Calculations on Ir1 O5 W1 in Amm2, no. 38 with DFT (r2SCAN) (remark: doubtful: it includes the strain energy of another functional's geometry) yield an E_f of -1.48 eV/atom.

Calculations on Cd2 Mg2 O7 Zn3 in R3m, no. 160 with DFT-PBE yield an E_f of -1.61 eV/atom.

Calculations on Bi2 Cs2 Ni1 in Cmcm, no. 63 with DFT-PBE yield an E_f of -0.23 eV/atom.

Calculations on Co1 Eu1 Ga7 Pr1 in P4mm, no. 99 with PBE+U yield an E_f of -0.44 eV/atom.

With DFT-PBEsol, we obtain for lithium manganese(III) oxide in P-1, no. 2 an E_f of -1.92 eV/atom. Experimentally, LiMnO2 (Pmmn) has a formation enthalpy of -839.4 kJ/mol (powder, 300 K).

With DFT-PBEsol, we obtain for Si6 Ta2 W1 in C222, no. 21 an E_f of -0.51 eV/atom.

With DFT-PBE, we obtain for Ag1 Cu1 Sn1 in I4/mmm, no. 139 an E_f of 0.04 eV/atom.

With MACE-MPA-0 (machine-learned potential), we obtain for Al5 Ga1 N3 P3 in P3m1, no. 156 an E_f of -0.76 eV/atom.

With DFT-PBEsol, we obtain for Cu3 F3 N1 in Pm-3m, no. 221 an E_f of -0.67 eV/atom.

With optB88-vdW, we obtain for Se1 Te7 V3 W1 in Pm, no. 6 an E_f of -0.30 eV/atom.

Calculations on B1 In1 N2 in P3m1, no. 156 with rev-vdW-DF2 yield an E_f of 0.49 eV/atom.

Calculations on AgIn in R-3m with r²SCAN+rVV10 yield an E_f of 0.01 eV/atom.